Task: estimate the HSE result for Na2SrInF8 (Pmmm).
Answer: maximum magnitude of the atomic-sphere moment μ(F) 0.26 Bohr magnetons

Task: estimate the HSE result for NaLa2PtO6 (P21/c).
Answer: maximum magnitude of the atomic-sphere moment μ(Pt) 0.38 Bohr magnetons and maximum magnitude of the atomic-sphere moment μ(O) 0.11 Bohr magnetons

Q: What does HSE give for Ba4Ru3TaO12 (R-3m)?
A: The maximum magnitude of the atomic-sphere moment μ(Ru) is 0.95 Bohr magnetons and the maximum magnitude of the atomic-sphere moment μ(O) is 0.11 Bohr magnetons.

Q: What does HSE give for GaTaVO6 (P4_2nm)?
A: The maximum magnitude of the atomic-sphere moment μ(V) is 0.81 Bohr magnetons.

Task: estimate the HSE result for K3Na2F6 (C2/m).
Answer: maximum magnitude of the atomic-sphere moment μ(F) 0.23 Bohr magnetons

Q: What does HSE give for Ba4AgSn3O12 (Im-3m)?
A: The maximum magnitude of the atomic-sphere moment μ(Ag) is 0.34 Bohr magnetons and the maximum magnitude of the atomic-sphere moment μ(O) is 0.13 Bohr magnetons.

Task: estimate the HSE result for Ca3ZnMnO6 (R-3c).
Answer: maximum magnitude of the atomic-sphere moment μ(Mn) 2.61 Bohr magnetons
When it is measured, the ordered moment is 2.36 μB (for Mn, at 5 K, by neutron diffraction, on a powder).

Task: estimate the HSE result for 2H-NbSe2 (P6_3/mmc).
Answer: maximum magnitude of the atomic-sphere moment μ(Nb) 0.61 Bohr magnetons

Task: estimate the HSE result for Sr2La3Co4FeO15 (R3m).
Answer: maximum magnitude of the atomic-sphere moment μ(Fe) 3.71 Bohr magnetons, maximum magnitude of the atomic-sphere moment μ(Co) 1.91 Bohr magnetons and maximum magnitude of the atomic-sphere moment μ(O) 0.12 Bohr magnetons

Task: estimate the HSE result for FeB4O7 (P2_1/m).
Answer: maximum magnitude of the atomic-sphere moment μ(Fe) 3.46 Bohr magnetons

Task: estimate the HSE result for RbCuPa2S5 (I4/mcm).
Answer: maximum magnitude of the atomic-sphere moment μ(Pa) 0.86 Bohr magnetons

Q: What does HSE give for NaTiO2 (C2/m)?
A: The maximum magnitude of the atomic-sphere moment μ(Ti) is 0.69 Bohr magnetons.

Task: estimate the HSE result for NiP2TeO8 (P-1).
Answer: maximum magnitude of the atomic-sphere moment μ(Ni) 1.69 Bohr magnetons

Task: estimate the HSE result for Tl3CrF6 (P2_1/c).
Answer: maximum magnitude of the atomic-sphere moment μ(Cr) 2.44 Bohr magnetons

Q: What does HSE give for CeP (Fm-3m)?
A: The maximum magnitude of the atomic-sphere moment μ(Ce) is 0.98 Bohr magnetons.
In the lab, it shows an ordered moment of 0.8 μB (for Ce, at a low temperature).

Q: What does HSE give for RbSrUO4 (I4mm)?
A: The maximum magnitude of the atomic-sphere moment μ(U) is 0.84 Bohr magnetons.